DFT results

## MnPtCo (space group Imm2)
PBEsol+SOC results
remark: doubtful
magnetic moment per atom: 0.31 Bohr magnetons per atom

## MoKCs2BrF5 (space group I4mm), biaxially strained by +1.5% in the (001) plane
LDA results
magnetic moment per atom: 0.30 Bohr magnetons per atom

## ordered Ti1.5Hf0.5Cu (space group P4/mmm), in the Sc3HfCu2 lattice
r2SCAN results
magnetic moment per atom: 0.37 Bohr magnetons per atom

## CuNiCo (space group I4mm)
HSE06 results
magnetic moment per atom: 0.90 Bohr magnetons per atom

## ScFeF6 (space group R-3)
r2SCAN results
magnetic moment per atom: 0.62 Bohr magnetons per atom

## InFe (space group P6/mmm)
HSE06 results
magnetic moment per atom: 1.31 Bohr magnetons per atom

## MnSrF6 (space group R-3m)
vdW-DF-C09 results
magnetic moment per atom: 0.38 Bohr magnetons per atom

## Pd5V (space group Cmmm)
BEEF-vdW results
magnetic moment per atom: 0.18 Bohr magnetons per atom

## NiIrSr2O6 (space group I4/m)
optB86b-vdW results
magnetic moment per atom: 0.48 Bohr magnetons per atom

## CuAcTeO6 (space group P312), +2.4% shear, axes [11-20] and [0001]
r²SCAN+rVV10 results
magnetic moment per atom: 0.22 Bohr magnetons per atom

## CrCa2SbO6 (space group C2/m)
HISS results
magnetic moment per atom: 0.30 Bohr magnetons per atom
lab value: CrCa2SbO6 (P21/c): saturation moment per atom 0.236 μB (powder, 5 K, magnetometry)

## Ba2LaFeO6 (space group Fm-3m), on the lattice of Ba2ScFeO6
PBEsol results
magnetic moment per atom: 0.30 Bohr magnetons per atom

## NiMn3As (space group P-4m2)
HSE06 results
magnetic moment per atom: 0.00 Bohr magnetons per atom

## MnGe4 (space group Im-3m)
OFR2 results
magnetic moment per atom: 0.59 Bohr magnetons per atom

## Cu2PrB2 (space group Fmmm)
SCAN+rVV10 results
magnetic moment per atom: 0.38 Bohr magnetons per atom

## BaRuPb2O6 (space group R-3)
r2SCAN results
magnetic moment per atom: 0.20 Bohr magnetons per atom

## ZrCrAu8 (space group P4/m)
r2SCAN results
magnetic moment per atom: 0.36 Bohr magnetons per atom

## rhombohedral BiFeO3 (space group R3c)
PBEsol+SOC results
magnetic moment per atom: 0.00 Bohr magnetons per atom
lab value: BiFeO3 (perovskite): saturation moment per atom 0.01 μB (in a saturating field, 5 K, weak ferromagnetism of canted antiferromagnet, epitaxial film, SQUID magnetometry)

## LaCo2Sb2 (space group Fmmm)
WC results
magnetic moment per atom: 0.35 Bohr magnetons per atom

## ReNb2ZrS8 (space group P3m1)
HISS results
remark: doubtful
magnetic moment per atom: 0.16 Bohr magnetons per atom

## MnGaAl (space group P42/mmc)
PBEsol+SOC results
magnetic moment per atom: 0.42 Bohr magnetons per atom

## Mn2Fe2HfZrSi4 (space group C222), +1.8% shear strain between [010] and [001]
SOGGA results
magnetic moment per atom: 0.77 Bohr magnetons per atom

## ZrV2S5Se (space group Cm)
HSE06 results
magnetic moment per atom: 0.24 Bohr magnetons per atom

## Bi3RuCo5Mn3 (space group Imm2)
PBEsol results
magnetic moment per atom: 1.42 Bohr magnetons per atom